Q: What does rev-vdW-DF2 give for PbReS2Se2 (P3m1) (at 1.5 GPa)?
A: The lattice parameter along the a axis is 3.636 Å, the c is 11.37 Å, the density ρ is 7.849 g/cc, the average nearest-neighbor distance ⟨dNN⟩ is 2.583 Å, the shortest bond length from S to its first coordination sphere is 2.389 Å and the d_max from S to its first coordination shell is 2.665 Å.

Task: estimate the DFT (PBE) result for HfVGa4 (No. 47).
Answer: lattice parameter along the a axis 2.858 Å, b 4.061 Å, c 8.653 Å, density ρ 8.405 g/cc and average nearest-neighbor distance ⟨dNN⟩ 2.635 Å

Q: What does DFT (PBEsol) give for CoNi2CuAl4 (No. 47) (-0.75% axial strain in the [001] direction)?
A: The lattice parameter along the a axis is 2.870 Å, the b is 5.761 Å, the c is 5.740 Å, the density ρ is 6.085 g/cc, the average nearest-neighbor distance ⟨dNN⟩ is 2.473 Å and the shortest bond length from Co to its first coordination sphere is 2.475 Å.

Q: What does rev-vdW-DF2 give for ordered W0.5Mo0.5Te2 (No. 164) (+1% isotropic strain within the (0001) plane)?
A: The lattice parameter along the a axis is 3.570 Å, the c is 28.03 Å, the density ρ is 8.482 g/cc, the average nearest-neighbor distance ⟨dNN⟩ is 2.740 Å, the shortest bond length from W to its first coordination sphere is 2.743 Å and the d_max from W to its first coordination shell is 2.743 Å.

Task: estimate the DFT (PBE) result for ordered Hf0.5Zr0.5N (No. 187) (+1.5% isotropic strain within the (11-20) plane).
Answer: lattice parameter along the a axis 3.201 Å, c 5.551 Å, density ρ 10.15 g/cc, average nearest-neighbor distance ⟨dNN⟩ 2.284 Å, shortest bond length from Zr to its first coordination sphere 2.307 Å and d_max from Zr to its first coordination shell 2.339 Å

Task: estimate the PBE+U result for Cu2FeMo2O8 (No. 2).
Answer: lattice parameter along the a axis 5.088 Å, b 5.695 Å and c 6.025 Å

Task: estimate the DFT (r2SCAN) result for KBiTi2O6 (No. 225) (6 GPa).
Answer: lattice parameter along the a axis 7.708 Å, density ρ 6.379 g/cc, average nearest-neighbor distance ⟨dNN⟩ 2.087 Å, shortest bond length from K to its first coordination sphere 2.725 Å, d_max from K to its first coordination shell 2.725 Å and relative change in volume ΔV/V0 -2.855 %
Experimentally, K0.5Bi0.5TiO3 (alloy, tetragonal, P4mm) at ambient pressure has a density of 5.77 g/cm³ (ceramic, 298 K, X-ray density, powder XRD Rietveld).

Q: What does PBE+U give for Sr4NiV2O10 (No. 139)?
A: The lattice parameter along the a axis is 3.886 Å and the c is 28.62 Å.

Task: estimate the rev-vdW-DF2 result for Pb8C7Ge (No. 156) (6 GPa).
Answer: lattice parameter along the a axis 3.675 Å, c 25.89 Å, density ρ 9.948 g/cc, average nearest-neighbor distance ⟨dNN⟩ 2.291 Å, shortest bond length from Ge to its first coordination sphere 2.781 Å and d_max from Ge to its first coordination shell 2.818 Å

Task: estimate the PBE+U result for ordered Ta0.25Nb0.75VO5 (No. 6).
Answer: lattice parameter along the a axis 7.089 Å, b 5.638 Å, c 12.10 Å and lattice parameter β (conventional cell) 90.10 degrees

Task: estimate the DFT (PBE) result for AgFeO2 (No. 63) (+2% axial strain in the [100] direction).
Answer: lattice parameter along the a axis 3.080 Å, b 5.349 Å, c 12.43 Å, density ρ 6.348 g/cc, average nearest-neighbor distance ⟨dNN⟩ 2.055 Å and shortest bond length from O to its first coordination sphere 2.040 Å
When unstrained AgFeO2 (delafossite, R-3m) is measured, the density is 6.39 g/cm³ (single crystal, Berman balance in toluene).

Q: What does DFT (r2SCAN) give for TaNb4N5 (C2/m) (at 5 GPa)?
A: The lattice parameter along the a axis is 10.36 Å, the b is 3.051 Å, the c is 7.717 Å, the density ρ is 9.695 g/cc, the average nearest-neighbor distance ⟨dNN⟩ is 2.155 Å and the shortest bond length from Nb to its first coordination sphere is 2.167 Å.

Q: What does DFT (PBE) give for BaSrZr2S6 (P-6m2)?
A: The lattice parameter along the a axis is 6.839 Å, the c is 6.233 Å, the density ρ is 3.944 g/cc and the average nearest-neighbor distance ⟨dNN⟩ is 2.730 Å.

Task: estimate the DFT (PBE) result for Mn3Ni2Si (No. 227).
Answer: lattice parameter along the a axis 10.67 Å
Experiment gives it a = 10.757 Å (eta (unfilled Ti2Ni type)).

Q: What does DFT (PBE) give for Ni6MoSi6 (No. 191) (+2.4% isotropic strain within the (0001) plane)?
A: The lattice parameter along the a axis is 4.994 Å, the c is 7.434 Å, the density ρ is 6.377 g/cc, the average nearest-neighbor distance ⟨dNN⟩ is 2.374 Å, the shortest bond length from Ni to its first coordination sphere is 2.352 Å and the d_max from Ni to its first coordination shell is 2.580 Å.

Task: estimate the DFT (r2SCAN) result for a freestanding sheet of ordered W0.25Mo0.75O3.
Answer: lattice parameter along the a axis 3.755 Å, b 7.449 Å, average nearest-neighbor distance ⟨dNN⟩ 1.795 Å, vertical distance between the top and bottom atoms 6.378 Å, shortest bond length from O to its first coordination sphere 1.663 Å and d_max from O to its first coordination shell 1.942 Å

Task: estimate the DFT (LDA) result for ScAlO3 (No. 161).
Answer: lattice parameter along the a axis 5.025 Å, c 13.02 Å, density ρ 4.198 g/cc, average nearest-neighbor distance ⟨dNN⟩ 1.897 Å, shortest bond length from O to its first coordination sphere 1.862 Å and d_max from O to its first coordination shell 2.174 Å
As measured, ScAlO3 (perovskite, Pnma) has a density of 4.28 g/cm³.

Q: What does DFT (PBE) give for NaAlAsI (No. 69)?
A: The lattice parameter along the a axis is 6.912 Å, the b is 11.09 Å, the c is 11.72 Å, the density ρ is 3.725 g/cc, the average nearest-neighbor distance ⟨dNN⟩ is 2.771 Å and the shortest bond length from Na to its first coordination sphere is 3.388 Å.

Q: What does PBE+D3(BJ) give for SbSBr (No. 62) (-2% isotropic strain within the (010) plane)?
A: The lattice parameter along the a axis is 8.017 Å, the b is 3.971 Å, the c is 9.530 Å, the density ρ is 5.117 g/cc, the average nearest-neighbor distance ⟨dNN⟩ is 2.655 Å and the shortest bond length from Sb to its first coordination sphere is 2.511 Å.
Measurements on SbSBr (Pnma) find a = 8.178, b = 3.934, c = 9.7 Å (diffraction, on the paper's own axes). Measurements on unstrained SbSBr (Pnma) find a density of 4.94 g/cm³ (298 K, X-ray).

Q: What does DFT (PBEsol) give for ZnSiO3 (No. 8) (+2% axial strain in the [001] direction)?
A: The lattice parameter along the a axis is 11.84 Å, the b is 2.807 Å, the c is 6.320 Å, the density ρ is 4.717 g/cc, the average nearest-neighbor distance ⟨dNN⟩ is 1.738 Å and the shortest bond length from Si to its first coordination sphere is 1.606 Å.
As measured, unstrained ZnSiO3 (amorphous) has a density of 3.86 g/cm³ (glass).

Task: estimate the DFT (PBEsol) result for TaNbCN (No. 160).
Answer: lattice parameter along the a axis 3.125 Å, c 15.37 Å, density ρ 11.49 g/cc and average nearest-neighbor distance ⟨dNN⟩ 2.179 Å

Q: What does rev-vdW-DF2 give for Ge2SiC (No. 156)?
A: The lattice parameter along the a axis is 3.026 Å, the c is 8.338 Å, the density ρ is 4.655 g/cc, the average nearest-neighbor distance ⟨dNN⟩ is 2.064 Å, the shortest bond length from C to its first coordination sphere is 1.852 Å and the d_max from C to its first coordination shell is 2.035 Å.

Task: estimate the DFT (PBE) result for K4ZnP2 (No. 166) (+0.5% isotropic strain within the (0001) plane).
Answer: lattice parameter along the a axis 5.685 Å, c 26.22 Å, density ρ 1.926 g/cc, average nearest-neighbor distance ⟨dNN⟩ 2.848 Å, shortest bond length from Zn to its first coordination sphere 2.224 Å and d_max from Zn to its first coordination shell 2.224 Å
When unstrained K4ZnP2 (R-3m) is measured, a = 5.664, c = 26.101 Å (diffraction).

Q: What does DFT (LDA) give for LuNbO2Se2 (No. 115) (8 GPa)?
A: The lattice parameter along the a axis is 3.401 Å, the c is 8.630 Å, the density ρ is 7.616 g/cc, the average nearest-neighbor distance ⟨dNN⟩ is 2.218 Å, the shortest bond length from Se to its first coordination sphere is 2.399 Å and the d_max from Se to its first coordination shell is 2.399 Å.

Q: What does DFT (PBE) give for Co2SSb2O (No. 6) (-1.5% isotropic strain within the (010) plane)?
A: The lattice parameter along the a axis is 4.630 Å, the b is 3.617 Å, the c is 5.635 Å, the density ρ is 7.205 g/cc, the average nearest-neighbor distance ⟨dNN⟩ is 2.200 Å and the shortest bond length from S to its first coordination sphere is 2.188 Å.

Q: What does r²SCAN+D3(BJ) give for MoSTe (No. 160)?
A: The lattice parameter along the a axis is 3.350 Å, the c is 19.50 Å, the density ρ is 6.717 g/cc and the average nearest-neighbor distance ⟨dNN⟩ is 2.519 Å.

Task: estimate the DFT (PBEsol) result for InLiO (No. 123) (5 GPa).
Answer: lattice parameter along the a axis 2.910 Å, c 4.413 Å, density ρ 6.119 g/cc, average nearest-neighbor distance ⟨dNN⟩ 2.108 Å, shortest bond length from In to its first coordination sphere 2.207 Å and d_max from In to its first coordination shell 2.207 Å

Q: What does DFT (PBEsol) give for cadmoselite (CdSe) (-1.6% isotropic strain within the (11-20) plane)?
A: The lattice parameter along the a axis is 4.277 Å, the c is 6.918 Å, the density ρ is 5.701 g/cc, the average nearest-neighbor distance ⟨dNN⟩ is 2.621 Å, the shortest bond length from Cd to its first coordination sphere is 2.621 Å and the d_max from Cd to its first coordination shell is 2.630 Å.
In the lab, unstrained CdSe (P63mc) shows a density of 5.66 g/cm³. In the lab, unstrained CdSe (wurtzite, P63mc) shows a = 4.298, c = 7.002 Å (298 K, X-ray diffraction).

Task: estimate the DFT (PBEsol) result for Mg2SnGeO6 (R3).
Answer: lattice parameter along the a axis 5.131 Å, c 13.85 Å, density ρ 5.299 g/cc, average nearest-neighbor distance ⟨dNN⟩ 1.958 Å, shortest bond length from Ge to its first coordination sphere 1.881 Å and d_max from Ge to its first coordination shell 1.979 Å

Task: estimate the r²SCAN+D3(BJ) result for ordered MoS0.25Se1.75 (No. 6) (+1% axial strain in the [100] direction).
Answer: lattice parameter along the a axis 5.744 Å, b 3.276 Å, c 12.93 Å, density ρ 6.611 g/cc, average nearest-neighbor distance ⟨dNN⟩ 2.495 Å and shortest bond length from Mo to its first coordination sphere 2.413 Å

Q: What does PBE+D3(BJ) give for WS2 (No. 194) (-1.2% isotropic strain within the (0001) plane)?
A: The lattice parameter along the a axis is 3.116 Å, the c is 12.18 Å, the density ρ is 8.042 g/cc, the average nearest-neighbor distance ⟨dNN⟩ is 2.400 Å, the shortest bond length from S to its first coordination sphere is 2.400 Å and the d_max from S to its first coordination shell is 2.400 Å.
Experimentally, unstrained WS2 (2H, P63/mmc) has a density of 7.75 g/cm³. Experimentally, unstrained WS2 (hexagonal 2H, P63/mmc) has a = 3.153, c = 12.343 Å (powder, 300 K, X-ray PDF refinement).

Task: estimate the PBE+D3(BJ) result for orthorhombic HgO.
Answer: lattice parameter along the a axis 6.715 Å, b 5.560 Å, c 3.606 Å, density ρ 10.69 g/cc and average nearest-neighbor distance ⟨dNN⟩ 2.064 Å
When it is measured, a = 6.612, b = 5.52, c = 3.521 Å (on the paper's own axes) and the density is 11.03 g/cm³ (powder, 300.5 K, yellow form).